Formula	Symmetry	System	observed	Functional	Result
KUO<sub>3</sub>	Pm-3m, #221	(110)-oriented surface	-	DFT-r2SCAN	surface energy γ 1.00 J m-2
Cs<sub>2</sub>MnSn<sub>3</sub>O<sub>8</sub>	R3m, #160	-	-	DFT-HSE06	HSE06 Young's modulus 60 GPa; shear elastic modulus 22 GPa; B<sub>0</sub> 64 GPa; v<sub>l</sub> 4.235 km s⁻¹
K2WCl6	I4/mmm	-	-	DFT-r2SCAN	density 3.25 g/cm^3; formation energy with respect to competing phases -23 meV/atom; crystal binding energy relative to isolated atoms 3.57 eV/atom
As2S5	P-1	-	-	diffusion Monte Carlo on cohesion (with LDA's fixed nodes)	DMC cohesive energy 2.89 eV/atom
SrBi2W4O16	C2/c	-	-	DFT-HSE06	calculated minimum vertical gap between the valence and conduction bands 4.43 eV
K4BaSb2	R-3m	-	-	r²SCAN+rVV10	B<sub>0</sub> 18 GPa
Ba<sub>6</sub>N<sub>3</sub>Br<sub>2</sub>F	P-3m1, #164	-	-	the RPA on formation and cohesion (on r²SCAN's orbitals)	RPA cohesive energy 3.92 eV/atom; formation energy from exact exchange plus RPA correlation (EXX+RPA) -1.58 eV/atom
rock-salt SrS	Fm-3m, #225	-	-	r²SCAN+rVV10	shear elastic modulus 36 GPa; elastic modulus 89 GPa
rutile GeO2	P42/mnm	gap: G0W0, wavelength: 589, thickness: 500	band gap = 4.68 eV (rutile, 10 K, optical absorption)	G0W0 from r²SCAN	one-shot GW gap E<sub>g</sub> to which the spectrum is adjusted 4.50 eV
BaSr<sub>2</sub>MgSi<sub>2</sub>O<sub>8</sub>	P-3m1, #164	-	-	DFT-HSE06	calculated energy gap 6.66 eV
BiInTe<sub>2</sub>	R-3m, #166	-	-	r²SCAN+rVV10	B<sub>0</sub> 37 GPa
Zr<sub>5</sub>Ir<sub>3</sub>	P6<sub>3</sub>/mcm, #193	-	-	DFT-r2SCAN	density 11.10 g/cm^3; formation energy with respect to competing phases 10 meV/atom; crystal binding energy relative to isolated atoms 7.04 eV/atom; N(E<sub>F</sub>) 0.83 per eV per atom
Nb<sub>4</sub>AlC<sub>2</sub>	P6<sub>3</sub>/mmc, #194	(0001)-oriented surface	-	DFT-PBEsol	surface energy γ 2.49 J m-2
NiAsO<sub>3</sub>	R3, #146	start: HSE06	-	G0W0 from HSE06	QP energy gap E<sub>g</sub> from HSE06-based G0W0 4.01 eV; smallest direct QP gap between same-spin bands from one-shot GW on HSE06 4.20 eV; CBM exchange splitting (G0W0, HSE06 starting point) 0.00 eV; valence band edge spin splitting (HSE06+G0W0) 0.00 eV
AgBSe<sub>2</sub>	I-42d, #122	-	-	a fit to the RPA's screening (on r²SCAN's bands)	inverse screening length 1.33 Å⁻¹
C<sub>2</sub>N<sub>2</sub>SeS<sub>2</sub>	Pnma, #62	-	volume = 20.39 Å³/atom (diffraction)	r²SCAN+rVV10	atomic volume 18.9 Å^3/atom
BaMn<sub>2</sub>Ru<sub>4</sub>O<sub>11</sub>	C2/c, #15	-	-	DFT-r2SCAN	B<sub>0</sub> 177 GPa
TiTaSi	Fddd, #70	-	-	r²SCAN+DMFT at 600 K with a fixed double counting	magnetic-ion character at the poorer band edge in DMFT, set to 0 if gapless or if a wide band determines the gap 0.00 %
Li2B2Se5	C2/c	-	-	r²SCAN+rVV10	B<sub>0</sub> 49 GPa
La12Ni6Te	Im-3	-	-	DFT-r2SCAN	ΔE<sub>f</sub> -0.36 eV/atom
anti-Ruddlesden-Popper Sr<sub>4</sub>P<sub>2</sub>O	-	-	-	r²SCAN+rVV10	shear elastic modulus 38 GPa; elastic modulus 93 GPa
chalcopyrite ZnSnAs2	I-42d	-	volume = 25.04 Å³/atom (diffraction)	DFT-r2SCAN	atomic volume 25.3 Å^3/atom
CaO<sub>3</sub>	Aea2, #41	-	-	DFT-HSE06	calculated energy gap 4.79 eV
Li2CaSiO4	I-42m	-	-	DFT-r2SCAN	ΔE<sub>f</sub> -2.91 eV/atom